Simulation summary

formula  symmetry  case  expt.  functional  volume [Å³ per atom]
CsCl-type PdMg  Pm-3m  -  volume = 15.19 Å³/atom (diffraction)  LDA  15.0
Al5Ti3  Pmmm  -  -  MACE-MPA-0 (machine-learned potential)  16.0
cubic perovskite barium zirconium oxide  -  -  volume = 14.73 Å³/atom (diffraction)  PET-OMat-S (machine-learned potential)  15.2
Ta2NbTi2C5  R3m  under uniaxial strain of -1.5% in the [0001] direction  -  GGA-PBEsol  10.5
Co9WTaTi  P3m1  -  -  PET-OMat-S (machine-learned potential)  11.7
Nb2WCrN4  Amm2  +2% biaxial strain in the (001) plane  -  PET-OMat-S (machine-learned potential)  10.5
Al3CuRu4Nb2  Amm2  under biaxial strain of +1.6% in the (010) plane  -  PET-MAD-S 1.6 (machine-learned potential)  14.6
β-InSe  P63/mmc  -  -  LDA  28.1
YIn2GaP4  Pmm2  -  -  MACE-MPA-0 (machine-learned potential)  20.8
CuCo  P63/mmc  -  -  LDA  10.5
zinc-blende NbN  F-43m  -  NbN (Fm-3m): volume = 10.57 Å³/atom (diffraction)  PW91  13.5
copper dialuminide  Cmmm  -  CuAl2 (I4/mcm): volume = 14.96 Å³/atom (diffraction)  LDA  13.8